formula	space group	system	method	remark	result	lab value
SnSi3Ge2N8	Pm	-	r2SCAN meta-GGA	-	electron band mass 0.36 m0	-
S3 Se3 Sn1 Zr2	P1, No. 1	-	HSE06+D3(BJ)	-	formation enthalpy -1.2 eV atom⁻¹	-
Co4HfV3	Im-3m	-	PET-OMat-S (machine-learned potential)	-	shear modulus (VRH average) 69.35 GPa; polycrystalline Young's modulus (Hill) 184.1 GPa; highest Gamma-point phonon wavenumber of the calculated cell 264.1 cm^-1; excess enthalpy over a mechanical mixture of Pm-3m CoV and Pm-3m CoHf 60.15 meV/atom; Poisson's ratio from the Hill-averaged bulk and shear moduli 0.327; aggregate compressional wave velocity V_P 5.488 km/s	-
ordered Hf0.5Ti0.5SeTe	P3m1, No. 156	(0001) plane strained biaxially by -2%	HSE06 hybrid DFT	-	theoretical bandgap 0.0 eV	-
Ca2SSe	P4/mmm	-	OFR2	-	volume 24 Å^3/atom	-
Co1 Cu1 Ni1 Ta1	Pmmm, No. 47	in the unit cell of TaRuNiCu	DFT (PBEsol)	-	density of states within about 0.2 eV of the Fermi energy 1.376 states/eV per atom; mean Fermi speed 1.764 10⁵ m/s; maximum spin magnetic moment on a single atom 0.000 Bohr magnetons	-
Ni2 Si2 Zr1	I4/mmm, No. 139	(110) plane strained biaxially by -0.75%	optB86b-vdW	-	volume 14 Å^3/atom	unstrained Ni2 Si2 Zr1 (I4/mmm): volume 13.61 Å³/atom (diffraction)
Ag2 Br6 Sn1	R-3, No. 148	at a pressure of 4 GPa	DD-RSH-CAM	-	theoretical min. direct gap 3.318 eV	-
C1 N2 Ta2 Ti1	Ama2, No. 40	-	PBEsol+DMFT	-	highest long-lived on-site d-electron moment in the paramagnetic (PM) phase 0.075 Bohr magnetons; largest instantaneous d-shell moment m_inst 1.431 Bohr magnetons; mass enhancement m*/m 1.035	-
ordered Zr0.5Ti0.5PtSi	P-4m2, No. 115	(100) plane strained biaxially by -2.4%	r2SCAN+D3(BJ)	-	minimum optical phonon frequency ω_min at the Γ point (imaginary modes negative) 105.4 cm^-1	-
Ba3P2O2Se6	P-3m1	-1.5% biaxial strain in the (0001) plane	r2SCAN meta-GGA	-	strain energy 2.075 meV/atom; mean in-plane stress (negative in compression) -0.816 GPa	-
Co1 Cu4 Mg2 Pt1	I4/mmm, No. 139	-	DFT-LDA	not the ground state; doubtful: it includes the strain energy of another functional's geometry	formation enthalpy -0.1 eV atom⁻¹	-
Al4 Cu1 Ir2 Pt1	C222, No. 21	-	r2SCAN meta-GGA	-	electron-phonon mass enhancement parameter λ 0.236; mean free path of electrons at 300 K 12.07 nm	-
Mg3 Sc1	P63/mmc, No. 194	-	SCAN+rVV10	-	density of states within about 0.2 eV of the Fermi energy 0.895 states/eV per atom	-
Ir5 Re1	Cmmm, No. 65	(001) plane strained biaxially by -1.5%	HSE06 hybrid DFT	-	volume 14 Å^3/atom	-
ordered Sc0.25In0.25Al0.5N	P2/m, No. 10	-	OFR2	-	theoretical bandgap 2.0 eV	-
InBN2	P-4m2	-	DFT (PBEsol)	without LO-TO splitting	highest optical phonon frequency at Γ 881 cm^-1	-
Ba2ZnH6	P-3m1	-	DFT-LDA	-	theoretical min. direct gap 1.337 eV	-
As1 Ca1 Mg1 Sb1 Sr1	Cmc21, No. 36	-	r2SCAN meta-GGA	-	Debye temperature derived from elastic moduli 276.7 K	-
hcp platinum	-	-	EAM (force field)	-	volume 15 Å^3/atom	Pt (Fm-3m): volume 15.08 Å³/atom (diffraction)
MgSc2Ni	P4/mmm	-	MACE-MPA-0 (machine-learned potential)	-	B_0 60 GPa	-
La2Rh2Ag	P2/m	-2.4% biaxial strain in the (001) plane	r2SCAN meta-GGA	-	density of states within about 0.2 eV of the Fermi energy 0.510 states/eV per atom; strain energy 14.75 meV/atom; mean in-plane stress (negative in compression) -4.331 GPa	-
Ni4SnSiO8	F-43m	-	LDA+U	-	maximum spin magnetic moment on a single atom 1.739 Bohr magnetons	-
Rh1 Ru1 Zn1 Zr1	F-43m, No. 216	-	HSE06 hybrid DFT	-	C44 86.61 GPa; Poisson's ratio from the Hill-averaged bulk and shear moduli 0.315; aggregate compressional wave velocity V_P 5.503 km/s; isotropic aggregate V_S 2.861 km/s; Debye temperature derived from elastic moduli 384.1 K	-